With PBE+D3(BJ), we obtain for ordered In0.25Ga0.75Te0.25Se0.75 (P3m1) a calculated minimum direct energy gap of 0.349 eV.

Calculations on SnGaMn6 (P-6m2) (uniaxial strain ∥ [0001]: -0.8%) with PBEsol yield a mean atomic volume of 12.3 A^3/atom.

With PBEsol, we obtain for La2MgO4 (I4/mmm) (+0.8% (001) biaxial strain) a mean atomic volume of 13.5 A^3/atom.

Calculations on NbBi2O6 (Pbca) with r2SCAN yield a mean atomic volume of 13.7 A^3/atom. In the lab, it shows a volume of 13.63 Å³/atom (295 K, diffraction).

With optB88-vdW, we obtain for WSnTe4 (P3m1) a formation energy from the elements of 0.16 eV atom⁻¹.

Calculations on strontium stannate (Imma) (uniaxial strain ∥ [100]: +1.6%) with PBE yield a mean atomic volume of 13.9 A^3/atom. Experiment gives unstrained SrSnO3 (Pnma) a volume of 13.07 Å³/atom (diffraction).

With PBEsol, we obtain for ordered Hf1.5Ti1.5N2O3 (Cm) (+1.2% (001) biaxial strain) (remark: doubtful) a reciprocal of the direction-averaged inverse hole effective mass of 1.694 m_e.

Calculations on V3ReS6Se2 (P3m1) (on the lattice of Mo3ReS6Se2) with vdW-DF-cx yield a near-Fermi-level density of states (DOS, window half-width ≈ 0.4 eV) of 0.655 states/eV per atom, a degree of spin polarisation around E_F of -5.22 % and a highest spin moment of any atom of 0.692 μ_B.